DFT results

When unstrained BaTiO3 (Pm-3m) is measured, the band gap is 3.41 eV (thermal gap from high-temperature equilibrium conductivity (above 600 C), conductivity minimum vs PO2). With GW (G0W0@PBE), we obtain for cubic perovskite barium titanate ((111) in-plane biaxial strain of -1%) a calculated minimum direct band gap of 3.131 eV.
With GGA-PBE, we obtain for Au₂PbS₃ (Cc, #9) (at the lattice parameters of Au₂SnS₃) a calculated minimum direct band gap of 0.424 eV.
Calculations on InGaAlAs3 (Cm) (on the lattice of InGaAlP3) with PBE0@PBE yield a calculated minimum direct band gap of 2.695 eV.
Calculations on ZrTi3O8 (P-4m2) (-1.5% uniaxial strain along [001]) with GGA-PBE yield a calculated minimum direct band gap of 2.198 eV.
With r²SCAN+rVV10, we obtain for WMoSeTe₃ (P3m1, #156) (under 2 GPa) a calculated minimum direct band gap of 0.832 eV.
Calculations on KAg₂PS₄ (I4̄2m, #121) (under 2 GPa) with HSE06@PBE yield a calculated minimum direct band gap of 2.442 eV.
Calculations on SnSi₄C₅ (R3m, #160) (under 6 GPa) with PW91 yield a calculated minimum direct band gap of 2.583 eV.
With LDA, we obtain for GeSi₅N₈ (Pm, #6) a calculated minimum direct band gap of 4.183 eV.
Calculations on wurtzite SiGe (P6₃mc, #186) with GGA-PBEsol yield a calculated minimum direct band gap of 0.377 eV.
With r²SCAN+D3(BJ), we obtain for Sn4Se5S3 (Cm) (+1% uniaxial strain along [100]) a calculated minimum direct band gap of 0.652 eV.
Calculations on a two-dimensional structure of MgI₂ (magnesium iodide) (uniaxial strain of -1.6% in the sheet plane, transverse to the shortest primitive vector) with GGA-PBEsol yield a calculated minimum direct band gap of 4.029 eV.
In the lab, MgO2 (Pa-3) shows an optical gap of 4.41 eV (nanostructure, UV-Vis absorption). With HSE06@PBE, we obtain for MgO₂ (magnesium peroxide) (R3̄m, #166) a calculated minimum direct band gap of 4.573 eV.
Calculations on CdMgZn2Te4 (Pmm2) with GGA-PBE yield a calculated minimum direct band gap of 1.094 eV.
As measured, LiF (Fm-3m) has a band gap of 14.2 eV. Calculations on wurtzite LiF (P63mc) with PBE0@PBE yield a calculated minimum direct band gap of 10.65 eV.
As measured, unstrained Ta2O5 (Amm2) has a band gap of 4.0 eV (powder, diffuse reflectance). With HSE06@PBE, we obtain for Ta₂O₅ (tantalum pentoxide) (Cmmm, #65) ((100) in-plane biaxial strain of -1%) a calculated minimum direct band gap of 4.600 eV.
With GW (G0W0@PBE), we obtain for Ru₄Ge₃Si (R3, #146) (remark: doubtful: the step to a band edge, which was taken from another method's bands, may not hold here) a calculated minimum direct band gap of 0.388 eV.
With GW (G0W0@PBE), we obtain for HfTiO₄ (hafnium titanate) (I4₁md, #109) (under biaxial strain of +2.25% in the (001) plane, other dimensions fixed) a calculated minimum direct band gap of 4.053 eV.
Calculations on LiSbTe₂ (P3̄m1, #164) (uniaxially strained by -3% along [0001], zero transverse strain) with HSE06@PBE yield a calculated minimum direct band gap of 0.957 eV.
Calculations on SnSiGeO₆ (P1, #1) ((001) in-plane biaxial strain of -4.5%) with r²SCAN yield a calculated minimum direct band gap of 3.854 eV.
With HSE06@PBE, we obtain for GeSiN2O (Cm) (-1.2% uniaxial strain along [001]) a calculated minimum direct band gap of 5.192 eV.
With GLLB-SC, we obtain for K2AuAs (Cmcm) a calculated minimum direct band gap of 2.358 eV.
When Si3N4 (cubic spinel, Fd-3m) is measured, the band gap is 4.8 eV (powder, soft X-ray absorption and emission spectroscopy). With GGA-PBEsol, we obtain for β-Si3N4 (P63/m) (started as P63) a calculated minimum direct band gap of 4.380 eV.
With GW (G0W0@LDA), we obtain for HCl (I4mm) (at 3 GPa) a calculated minimum direct band gap of 8.272 eV.
As measured, ZnO (P63mc) has a band gap of 3.2 eV (bulk). With GW (G0W0@PBE), we obtain for rock salt zinc oxide a calculated minimum direct band gap of 2.951 eV.